Computed values

Hf2Mn4Zn3C3 (space group C2/c) by r2SCAN meta-GGA → volume 12.5 Å³ per atom
Cu<sub>2</sub>O(SeO<sub>3</sub>) (space group P4<sub>1</sub>) by r2SCAN+U → largest atomic moment 0.68 μB, magnetisation 0.00 T, lead of parallel spins over the best other order -9 meV per magnetic atom [observed: Cu2O(SeO3) (P213): ordered moment 0.61 μB (for Cu, total ordered moment per Cu, two-sublattice ferrimagnetic model, neutron powder diffraction); Cu2O(SeO3) (P213): saturation moment per atom 0.1429 μB (single crystal, 2 K, SQUID magnetometry)]
ScMg<sub>2</sub>Si<sub>2</sub> (space group Pmc2<sub>1</sub>) by r2SCAN meta-GGA → formation energy -0.36 eV per atom
NaCa<sub>5</sub>Ni<sub>4</sub>O<sub>12</sub> (space group C2) by r2SCAN+U → density 4.40 g/cm³, energy above competing phases 33 meV/atom